formula; space group; case; method; result; experimental value
GaTeCl; Pnnm; 2D sheet, 2-layer; r²SCAN+D3(BJ); electron band mass 0.31 m_0; -
CaLaSn; P63/mmc; -; GGA-PBE; DOS within ~0.4 eV of E_F 0.756 states/eV per atom; -
Ta₂O₅(110) slab; Cmmm; thickness t = 11.1 Å; HSE; calculated smallest direct gap 4.376 eV; bulk Ta2O5 (Amm2): band gap 4.0 eV (powder, diffuse reflectance)
gamma TiAl(110) slab; -; thickness t = 12.0 Å; LDA; vacuum work function 4.2 eV; -
RuCuAl₄; I422; neutral H in an interstitial position (Hᵢ), 24 atoms/cell; GGA-PBEsol; DOS within ~0.4 eV of E_F 0.450 states/eV per atom; -
Si₆CGe₅; Pmm2; neutral antisite C on the Si sublattice (C_Si) (site 4 of 4), 48 atoms/cell; HSE; calculated E_gap (HOMO-LUMO) 0.085 eV; -
HfTi₂N₃(101̄0) slab; P3̄m1; thickness t = 7.9 Å; SevenNet-l3i5 (machine-learned potential); γ_surf 2.3 J/m2; -
La₂Zn; I4/mcm; -; GGA-PBEsol; Θ_D (elastic) 191.0 K; -
vacancy-ordered double perovskite Cs₂TeCl₆; -; -; revPBE+D3; heat of formation -1.6 eV per atom; -
TiS; P63/mmc; -; MACE-MPA-0 (machine-learned potential); atomic volume 15 Å³/atom; volume 15.18 Å³/atom (diffraction)
Si₃CSn₂(100) slab; Imm2; thickness t = 11.2 Å; r²SCAN; valence band maximum below the vacuum level 4.8 eV; -
Al3BiAsSb; P3m1; Pb substituting for Al (next to 1 As and 3 Sb), 1 in 12; HSE; calculated E_gap (HOMO-LUMO) 0.000 eV; -